First-principles data

* hexagonal La2O3 (P-3m1), -1.5% uniaxial deformation along [11-20]: r2SCAN+D3(BJ)-ATM ε∞ (isotropic average) 4.444, mean long-wavelength refractive index 2.108; vs experiment: unstrained La2O3 (P-3m1): electronic permittivity 4 (from refractive index squared), refractive index 2
* GaAlSb2 (P2/m): PET-OMAD-S (machine-learned potential) polycrystalline shear modulus in the Voigt-Reuss-Hill approximation 25.58 GPa, Young's modulus E in the Hill approximation 64.85 GPa, Poisson's ratio (Voigt–Reuss–Hill average) 0.267, empirical-model Hv 3.863 GPa, polycrystalline longitudinal sound velocity 4.088 km/s, transverse wave speed cT in a polycrystalline solid 2.303 km/s; vs experiment: Al0.5Ga0.5Sb (alloy, F-43m): Knoop hardness 335 kgf/mm² (polycrystal)
* Ti3PtN (Pm-3m), on the lattice of Cr3PtN: PBEsol+DMFT largest screened d-shell local moment in the paramagnetic phase 0.113 μB, largest instantaneous d-shell magnetic moment 1.562 μB, quasiparticle mass renormalisation 1.156
* InAu2Sb (P1): HISS+SOC calculated band-gap energy 0.0 eV
* Ni2SnSb (P-6m2): MACE-MPA-0 (machine-learned potential) formation energy from the elements -0.3 eV per atom
* SrZnSeO5 (C2/c): DFT (PBEsol) (remark: without LO-TO splitting) highest phonon wavenumber at q = 0 (without LO–TO splitting) 703 cm-1
* B19 TiAu martensite, ε_biax = -1% in the (100) plane: DFT (PBEsol) density of states within about 0.2 eV of the Fermi energy 0.977 states/eV per atom, average band velocity magnitude at EF 3.230 10⁵ m/s, spin polarisation of the electronic states near the Fermi level 9.54 %, maximum local spin moment 0.380 μB, strain energy per atom 2.887 meV atom⁻¹, direction-averaged in-plane stress σip (positive for tension) -2.886 GPa; vs experiment: unstrained TiAu (orthorhombic Pmma): ordered moment 0.15 μB (for Ti, neutron diffraction)
* Mg2LaAg (F-43m): vdW-DF-C09 calculated band-gap energy 0.0 eV
* BeAgAuGeO4 (I-4): vdW-DF3-opt2 calculated band-gap energy 0.0 eV
* CdBe3SeTe3 (Amm2): GW (G0W0@r2SCAN) calculated band-gap energy 3.0 eV
* Hf2GeSiO8 (Cmm2): DFT (PBEsol) average volume per atom 10 Å³/atom
* wurtzite AlSb (P6_3mc), ε_biax = -2.25% in the (0001) plane: DFT (PBEsol) lowest zone-centre optic mode frequency (negative when imaginary) 42.33 cm-1, isotropic average of the lattice thermal conductivity tensor at 300 K 28.92 W m-1 K-1, 300 K lattice thermal conductivity (LTC) transverse to the c axis 28.09 W m-1 K-1, κph ∥ c at 300 K 30.59 W m-1 K-1, Tr(κL)/3 at 300 K with zero isotopic mass variance 29.45 W m-1 K-1; vs experiment: unstrained AlSb (F-43m): thermal conductivity 0.6 W/(cm K) (298 K, lattice part), thermal conductivity 0.57 W/(cm K) (300 K, lattice part)
* BaLaRuO4 (I4mm): PBEsol+SOC density of states within about 0.2 eV of the Fermi energy 0.467 states/eV per atom, maximum local spin moment 0.359 μB, max. abs. orbital moment on a single atom 0.017 μB
* Rb3InH6 (Fm-3m), on the lattice of Rb3RhH6: WC calculated band-gap energy 2.0 eV
* Zr3SiSe (Cmcm), ε_biax = +0.8% in the (001) plane: DFT-LDA density of states within about 0.2 eV of the Fermi energy 0.658 states/eV per atom
* MgCd2Hg3Te6 (P3m1): PBEsol+D3 calculated band-gap energy 0.0 eV